Calculated properties

Cu2Sc2O2SeS (P4mm) was studied in DFT-r2SCAN, where its volume equals 14.1 Å³/atom.

trigonal InAs2O6 (P-31m, No. 162) was studied in r2SCAN+rVV10, where its volume equals 11.1 Å³/atom.

Within DFT-HSE06, rhombohedral CaYTa2O3N3 (R3, No. 146) is found to have a volume of 12.5 Å³/atom.

Within r2SCANh, rhombohedral NaLaFe6Pt2Sb24 (R-3, No. 148) is found to have a volume of 22.6 Å³/atom.

hexagonal intermetallic PtGa (P-62m, No. 189) was studied in DFT-r2SCAN, where its volume equals 17.6 Å³/atom.

rhombohedral technetium hydride Tc7H (R-3, No. 148) was studied in DFT-r2SCAN, where its volume equals 12.7 Å³/atom.

hexagonal intermetallic HfTi3 (P6/mmm, No. 191) was studied in DFT-r2SCAN, where its volume equals 18.7 Å³/atom.

Within r2SCAN+U, orthorhombic lanthanum copper oxide La2Cu2O5 (Pbam, No. 55) is found to have a volume of 12.6 Å³/atom.

Within r2SCAN+rVV10, rhombohedral HfZrAsTe (R3m, No. 160) is found to have a volume of 22.0 Å³/atom.

Within DFT-r2SCAN, BaPt3 (R-3m) is found to have a volume of 24.6 Å³/atom.

Within r2SCAN+rVV10, orthorhombic Lu2TeS2 (Immm, No. 71) is found to have a volume of 27.7 Å³/atom.

trigonal yttrium scandium aluminum oxide YScAl2O6 (P-3m1, No. 164) was studied in DFT-r2SCAN, where its volume equals 11.0 Å³/atom.

Sc4Co2Cd2In3 (P2/m) was studied in DFT-r2SCAN, where its volume equals 20.3 Å³/atom.

Experimentally, PtS2 (P-3m1) has a volume of 18.26 Å³/atom (diffraction). Within r2SCAN+rVV10, orthorhombic platinum sulfide PtS2 (Cmmm, No. 65) is found to have a volume of 20.3 Å³/atom.

Within DFT-PBEsol, orthorhombic CsIn2SbAs (Pmmn, No. 59) is found to have a volume of 33.2 Å³/atom.

Within DFT-r2SCAN, rhombohedral Zr3ON (R-3, No. 148) is found to have a volume of 14.4 Å³/atom.